First-principles data

Crystal & Symmetry & System & Theory & Calculated E_g [eV] & expt. \\
\hline
Cu2MnGa & Fm-3m, #225 & noncoplanar tetrahedral spin state & LDA & 0.00 & - \\
H6InGaN2F6 & Cm, #8 & ε_biax = +2% in the (001) plane, all other strains zero & GGA-PBEsol & 4.69 & - \\
Ti3Pd3Si2Ge & P-6, #174 & - & PBEsol+DMFT & 0.00 & - \\
Al6Si5 & R-3c, #167 & P = 5 GPa & HSE & 0.94 & - \\
LaY5As6 & C2/m & - & HSE & 0.00 & - \\
Nb2MoSe4Te2 & P3m1, #156 & -1.5% [1-100] uniaxial strain, lateral dimensions fixed & r2SCAN+rVV10 & 0.00 & - \\
Sb3P5O14 & P-1, #2 & - & GW (G0W0 from PBEsol) & 4.68 & - \\
cubic titanium trialuminide & - & under biaxial strain of -0.75% in the (001) plane & HSE & 0.00 & unstrained TiAl3 (phase not stated): band gap 0 eV (metallic, no gap) \\
K2GeI4 & I4/mmm, #139 & - & HLE17 & 1.40 & - \\
LuPdAl & Pnma & +3% uniaxial strain along [001], other dimensions held & HSE & 0.00 & - \\
C7H6ClN3O4S2 & P1, #1 & - & HSE06+D3(BJ) & 4.51 & - \\
HfTi2SnS8 & P3m1, #156 & P = 3 GPa & B3PW91 & 1.34 & - \\
MgCd3Te4 & Pmm2, #25 & - & DD-RSH-CAM & 2.05 & - \\
TiMoTaC3 & P3m1, #156 & P = 4 GPa & HSE & 0.00 & - \\
Pb4CdTe5 & C2/m & - & TASK & 1.03 & - \\
SrLaPt2P2 & P-3m1 & -2% biaxial strain in the (0001) plane & rev-vdW-DF2 & 0.00 & - \\
LiBaBiICl5 & P1, #1 & - & DD-r2SCANH & 5.37 & - \\
InScAl2N4 & P3m1, #156 & - & evGW0@r2SCAN & 2.85 & - \\
WMoO6 & Cmmm, #65 & - & PBE0@PBE & 2.46 & - \\
TaNb2Mo8 & C2/m, #12 & - & HISS+SOC & 0.00 & - \\
SiMnSe4 & C2/m, #12 & - & PBEsol+DMFT & 0.00 & - \\
Li9NTe3 & Pm-3m, #221 & - & HSE & 2.69 & - \\
O1-nickel dioxide & - & -1.5% uniaxial deformation along [0001] & HSE06+D3 & 2.61 & - \\
BaPb3 & Pm-3m, #221 & - & LDA & 0.00 & BaPb3 (R-3m): band gap 0 eV (a metal, no gap) \\